We ran HISS on the (010) surface of yttrium nickel silicide Y3Ni2Si2 [Immm] (t_film = 10.1 Å) and found that its calculated bandgap is 0.0 eV.
When the (110) surface of Co2CuAl2 [I4/mmm] (4.0 Å film) is calculated with PBEsol+DMFT, the calculated bandgap is 0.0 eV.
We ran N12 on Ca2ZnCu11Ge4 [I4/mmm] and found that its calculated bandgap is 0.0 eV.
We ran r2SCAN meta-GGA on the Mg-Pt-Ag compound Mg6PtAg2 [P-3m1] and found that its calculated bandgap is 0.0 eV.
We ran HSEsol on the Hf-Nb-In compound Hf7NbIn4 [Cm] and found that its calculated bandgap is 0.0 eV.
When the (11-20) surface of Ni-Cu-Al compound Ni2CuAl4 [R-3m] (t_film = 10.1 Å) is calculated with rev-vdW-DF2, the calculated bandgap is 0.0 eV.
When the (110) surface of TiFeCoSn [F-43m] (4.2 Å film) is calculated with PBEsol+DMFT, the calculated bandgap is 0.0 eV.
When the Ba-Rh compound Ba2Rh [P-3m1] is calculated with mBEEF, the calculated bandgap is 0.0 eV.
We ran HSEsol on a (010)-oriented slab of beryllium zinc sulfide BeZnS2 (~12 Å thick ({10-10} of the parent hexagonal lattice), outermost S replaced by Se) and found that its calculated bandgap is 3.6 eV.
When the (11-20) surface of scandium hafnium nitride ScHfN [P3m1] (t_film = 6.4 Å) is calculated with optB88-vdW, the calculated bandgap is 0.0 eV.
We ran HSE12 on the (100) surface of titanium orthosilicate [P-421m] (t_film = 10.9 Å) and found that its calculated bandgap is 4.2 eV.
We ran mBEEF on the rubidium calcium zinc sulfide Rb2CaZn2S4 [C2/m] and found that its calculated bandgap is 3.2 eV.
We ran DFT-LDA on the calcium zinc nitride Ca2ZnN2 [I4/mmm] and found that its calculated bandgap is 0.5 eV. In experiments on it, the band gap is 1.6 eV (crystalline Ca2ZnN2, powder).
We ran HSE06 hybrid DFT on LaOBr [P4/nmm] (remark: doubtful: it relaxed to a cell whose proportions differ from the given one's by over 8%) and found that its calculated bandgap is 5.5 eV. As measured, it has an optical gap of 5.35 eV (powder, diffuse reflectance edge).
We ran BEEF-vdW on the Sr-Ag-In compound SrAg5In [I-4m2] and found that its calculated bandgap is 0.0 eV.
We ran HSE06 hybrid DFT on the (10-10) surface of ordered Zr0.5Ti0.5Mn2 [P-3m1] (t_film = 12.4 Å) and found that its calculated bandgap is 0.0 eV.